Compound & Symmetry & Case & Theory & Remark & Volume [Å³/atom] & measured \\
\hline
Rb$_{2}$MgH$_{4}$ & I4/mmm & - & SevenNet-0 (machine-learned potential) & - & 18.1 & - \\
molybdenum diphosphide & C2/m & - & DFT (r2SCAN) & - & 14.6 & - \\
Cd$_{3}$STe$_{2}$ & Imm2 & -1% isotropic strain within the (001) plane & SOGGA & - & 30.2 & - \\
Na$_{3}$VSSe$_{3}$ & R3m & - & PET-OMat-S+D3(BJ) (machine-learned potential) & - & 40.8 & - \\
Pt4Ni2Pd3 & Immm & - & DFT-PBEsol & - & 14.0 & - \\
C10H4Br2N4S4 & P21/c & at 4 GPa & rVV10 & - & 12.7 & C10H4Br2N4S4 (P21/c) at ambient pressure: volume = 15.41 Å³/atom (296 K, diffraction) \\
Y2Ni4AlSi3 & P-4m2 & - & DFT (r2SCAN) & - & 15.0 & - \\
distrontium stannate & P4$_{2}$/ncm & uniaxial strain ∥ [001]: -1% & hybrid DFT (HSE06) & - & 14.9 & - \\
Sc2V3Rh & R-3m & - & SevenNet-0 (machine-learned potential) & - & 17.0 & - \\
C$_{14}$H$_{10}$N$_{2}$ & P2$_{1}$/c & - & SCAN+rVV10 & - & 8.7 & volume = 9.51 Å³/atom (296 K, diffraction) \\
Pd$_{5}$Ag$_{2}$Cu$_{2}$Sn$_{3}$ & Imm2 & - & DFT (r2SCAN) & - & 16.3 & - \\
RbLiAgF6 & P-31c & - & DFT (r2SCAN) & - & 16.4 & - \\
Y$_{2}$SiSe & R$\bar{3}$m & - & DFT-PBEsol & - & 23.7 & - \\
Ca5Bi2O2 & P4/mmm & +1.2% biaxial strain in the (001) plane & DFT (r2SCAN) & - & 24.7 & - \\
KMnF3 & I4/mcm & - & DFT (LDA) & not the ground state & 13.7 & KMnF3 (Pm-3m): volume = 14.70 Å³/atom (298 K, diffraction) \\
BaSrLaFeO$_{6}$ & F$\bar{4}$3m & - & MACE-MPA-0 (machine-learned potential) & not the ground state & 14.9 & - \\
TiV$_{3}$S$_{5}$Te$_{3}$ & P3m1 & - & r2SCAN+D3(BJ) & - & 20.7 & - \\
ZrCrIr6 & P4/mmm & - & DFT (LDA) & - & 14.1 & - \\
Sr2SnSb2 & Cmc21 & - & DFT-PBEsol & - & 33.4 & - \\
indium monobromide & Pm$\bar{3}$m & - & DFT (LDA) & - & 27.6 & InBr (Cmcm): volume = 32.67 Å³/atom (diffraction) \\
B$_{4}$NP$_{2}$As & Pmm2 & at p = 2 GPa & rev-vdW-DF2 & - & 13.7 & - \\
tungsten mononitride & Pnma & - & mBEEF & - & 9.9 & WN (P-6m2): volume = 10.23 Å³/atom (diffraction) \\
α-uranyl oxide & P$\bar{3}$m1 & - & hybrid DFT (HSE06) & - & 12.5 & UO3 (Pm-3m): volume = 17.82 Å³/atom (diffraction) \\
Sc2Pt3Pd3 & Pmmm & - & DFT (r2SCAN) & - & 15.8 & - \\
Pd7Sn & Fm-3m & - & DFT (r2SCAN) & - & 15.5 & - \\
ordered Hf$_{0.5}$Ti$_{0.5}$O$_{2}$ & P$\bar{4}$2$_{1}$m & +0.5% isotropic strain within the (001) plane & DFT-PBEsol & - & 11.4 & - \\
W2Mo2SeTe7 & Cm & +2% biaxial strain in the (100) plane & r2SCAN+rVV10 & - & 25.9 & - \\
CaSiS$_{3}$ & Pm$\bar{3}$m & - & DFT (r2SCAN) & - & 19.4 & - \\
CuBi & Pmma & -2% isotropic strain within the (001) plane & r2SCAN+D3(BJ) & - & 20.9 & - \\
ordered CrTa$_{0.5}$Nb$_{0.5}$C$_{2}$ & Imma & Imma ordering, 62% unlike pairs & PET-OMat-S (machine-learned potential) & not the ground state & 10.2 & - \\
CaRuC & P4/nmm & at 1.5 GPa & DFT (r2SCAN) & - & 18.5 & - \\
SrPbH$_{2}$O$_{2}$ClBr & P3m1 & uniaxial strain ∥ [11$\bar{2}$0]: +0.8% & DFT (LDA) & - & 18.2 & - \\